First-principles data

[DFT-r2SCAN] cubic spinel zinc silicate: atomic volume = 10 Å³ per atom [experiment: Zn2SiO4 (R-3): volume = 12.46 Å³/atom (diffraction)]
[DFT-r2SCAN] MoSnO4 (C2/c, #15): atomic volume = 15 Å³ per atom
[r²SCAN+rVV10] CuRb2S2 (Immm, #71): atomic volume = 26 Å³ per atom
[DFT-HSE06] OsScBiKO6 (P21, #4): atomic volume = 13 Å³ per atom
[r²SCANh] Y3Si5ON9 (Pbcm, #57): atomic volume = 12 Å³ per atom [experiment: volume = 11.82 Å³/atom (150 K, diffraction)]
[r²SCAN+rVV10] BPF6 (Pmmn, #59): atomic volume = 14 Å³ per atom
[DFT-r2SCAN] TcTiPb2O6 (C2/m, #12): atomic volume = 12 Å³ per atom
[DFT-r2SCAN] ordered Sc0.4Ga0.6N (P3m1, #156), treated as non-magnetic: atomic volume = 11 Å³ per atom